At the HSE06+D3 level, ordered PtS0.5Se1.5 (Pm, #6) shows a unit-cell edge length a of 8.233 Å, a lattice constant b of 3.667 Å, a c lattice constant of 8.211 Å, a D_calc of 9.000 g/cm^3, an average nearest-neighbor distance of 2.447 Å and a cell angle beta (conventional cell) of 101.2 degrees.
At the r²SCAN level, Sc-site Pb (site 1 of 3) in scandium manganese sulfide (Sc3MnS6) (R3, #146) (1 out of 9) shows a unit-cell edge length a of 6.419 Å, a c lattice constant of 17.41 Å, a ⟨d⟩ from the doped site to its 6 NNs of 2.863 Å and a relative change in volume per atom of 1.686 %.
At the r²SCAN+D3(BJ) level, As-site S in Hg3As2Cl2 (P-1, #2) (1 out of 10) shows a unit-cell edge length a of 4.299 Å, a lattice constant b of 6.029 Å, a c lattice constant of 8.241 Å, a ⟨d⟩ from the doped site to its 3 NNs of 2.497 Å and a relative change in volume per atom of -1.270 %.
At the r²SCAN level, Cu-site Fe (4-fold site) in calcium copper nickel arsenide (Ca2Cu3NiAs4) (P-4m2, #115) (1 out of 12) shows a unit-cell edge length a of 4.178 Å, a c lattice constant of 9.911 Å, a ⟨d⟩ from the doped site to its 4 NNs of 2.412 Å and a relative change in volume per atom of 0.097 %.
According to r²SCAN, Nb-site Ta in CuAu-type NbIr (1 out of 16) has a unit-cell edge length a of 2.864 Å, a c lattice constant of 3.864 Å, a ⟨d⟩ from the doped site to its 12 NNs of 2.827 Å and a relative change in volume per atom of 0.026 %.
At the r²SCAN level, Al-site In (13-fold site) in Zr-Al compound Zr5Al4 (P63/mcm, #193) (1 out of 16) shows a unit-cell edge length a of 8.462 Å, a c lattice constant of 5.809 Å, a ⟨d⟩ from the doped site to its 13 NNs of 3.191 Å and a relative change in volume per atom of 0.953 %.
According to r²SCAN+D3(BJ), Se-site Br (site 2 of 6) in ordered In0.625Ga0.375Se0.75S0.25 (P3m1, #156) (with 4.17% bromine) has a unit-cell edge length a of 3.893 Å, a c lattice constant of 32.95 Å, a ⟨d⟩ from the doped site to its 3 NNs of 2.732 Å and a relative change in volume per atom of 0.504 %.
At the r²SCAN level, Cs-site Ba in ordered Cs0.5Rb0.5H (P4/mmm, #123) (1 out of 8) shows a unit-cell edge length a of 3.710 Å, a c lattice constant of 7.440 Å, a ⟨d⟩ from the doped site to its 8 NNs of 2.913 Å and a relative change in volume per atom of 0.836 %.
At the r²SCAN level, Sb-site Ge (site 6 of 8) in ordered In0.75Al0.25Sb (Cm, #8) (1 out of 16) shows a unit-cell edge length a of 29.90 Å, a lattice constant b of 4.524 Å, a c lattice constant of 7.883 Å, a ⟨d⟩ from the doped site to its 4 NNs of 2.609 Å and a relative change in volume per atom of -1.339 %.
At the r²SCAN level, Al-site Fe in ordered In0.5Al0.5P0.75As0.25 (Cmm2, #35) (1 out of 8) shows a unit-cell edge length a of 8.090 Å, a lattice constant b of 8.114 Å, a c lattice constant of 5.734 Å, a ⟨d⟩ from the doped site to its 4 NNs of 2.384 Å and a relative change in volume per atom of -0.183 %.
According to r²SCAN, Al-site Zn (site 1 of 5) in ordered W0.5Mo0.5Al5 (P312, #149) (1 out of 30) has a unit-cell edge length a of 4.869 Å, a c lattice constant of 8.814 Å, a ⟨d⟩ from the doped site to its 12 NNs of 2.770 Å and a relative change in volume per atom of -0.061 %.
According to GGA-PBEsol, Fe-site Be in Fe-Co-Ga compound FeCo2Ga (Fm-3m, #225) (1 out of 8) has a unit-cell edge length a of 5.611 Å, a ⟨d⟩ from the doped site to its 8 NNs of 2.413 Å and a relative change in volume per atom of -1.346 %.
At the r²SCAN level, Ni-site Pd (site 3 of 5) in Fe-Co-Ni compound Fe4Co3Ni9 (P-4m2, #115) (with 5.56% palladium) shows a unit-cell edge length a of 3.550 Å, a c lattice constant of 13.99 Å, a ⟨d⟩ from the doped site to its 12 NNs of 2.542 Å and a relative change in volume per atom of 1.428 %.
According to r²SCAN+D3(BJ), AgC4NH3I (P-1, #2) has a unit-cell edge length a of 4.600 Å, a lattice constant b of 7.644 Å and a c lattice constant of 9.219 Å. As measured, AgC4NH3I (P-1) has a = 4.592, b = 7.819, c = 9.325 Å (single crystal, 110 K, single-crystal X-ray diffraction, on the paper's own axes).
According to r²SCAN, Ag substituting for Pt (site 4 of 4) in HfMn2Pt9 (P4/mmm) (5.56% Ag) has a unit-cell edge length a of 3.959 Å, a c lattice constant of 11.82 Å, a ⟨d⟩ from the doped site to its 12 NNs of 2.824 Å and a relative change in volume per atom of 0.625 %.
According to r²SCAN, vanadium-site Co in alpha-Sr2VO4 (1 out of 5) (remark: doubtful: the run may have ended in a false, metastable or unconverged electronic or spin state) has a unit-cell edge length a of 3.820 Å, a c lattice constant of 12.60 Å, a ⟨d⟩ from the doped site to its 6 NNs of 2.010 Å and a relative change in volume per atom of 0.497 %.
At the r²SCAN level, the Ta-Sn compound TaSn2 (I4/mcm, #140) shows a unit-cell edge length a of 6.944 Å and a c lattice constant of 5.546 Å.
At the r²SCAN level, Ba2TiRuO6 (I4/mmm) shows a unit-cell edge length a of 5.653 Å and a c lattice constant of 7.994 Å.
At the r²SCAN level, the Sc-Pd-Ga compound ScPdGa (P-62m, #189) shows a unit-cell edge length a of 7.305 Å, a c lattice constant of 3.351 Å, a D_calc of 7.112 g/cm^3, an average nearest-neighbor distance of 2.688 Å and a minimum distance between any two atoms of 2.610 Å.
According to r²SCAN, titanium manganese fluoride (Ti2MnF9) (P-3m1, #164) has a unit-cell edge length a of 5.580 Å and a c lattice constant of 6.827 Å.
According to r²SCAN, Ag-site Au in Ti-Ag compound Ti3Ag (P4/nmm, #129) (1 out of 8) has a unit-cell edge length a of 2.903 Å, a c lattice constant of 16.36 Å, a ⟨d⟩ from the doped site to its 12 NNs of 2.906 Å and a relative change in volume per atom of -0.056 %.
According to r²SCAN, Zn-site Al in Mg-Au-Zn compound Mg3AuZn2 (P4/mmm, #123) (1 out of 8) has a unit-cell edge length a of 3.294 Å, a c lattice constant of 9.685 Å, a ⟨d⟩ from the doped site to its 14 NNs of 3.048 Å and a relative change in volume per atom of 1.114 %.
According to r²SCAN, In-site Hg in Ba-Au-Zn-In compound BaAuZnIn (R3m, #160) (1 out of 8) has a unit-cell edge length a of 4.594 Å, a c lattice constant of 18.21 Å, a ⟨d⟩ from the doped site to its 6 NNs of 2.934 Å and a relative change in volume per atom of -0.363 %.
At the r²SCAN level, Mg-site Ca in potassium magnesium silver selenide (KMgAgSe2) (C2/m, #12) (1 out of 6) shows a unit-cell edge length a of 6.466 Å, a lattice constant b of 14.40 Å, a c lattice constant of 6.089 Å, a ⟨d⟩ from the doped site to its 4 NNs of 2.845 Å and a relative change in volume per atom of 2.193 %.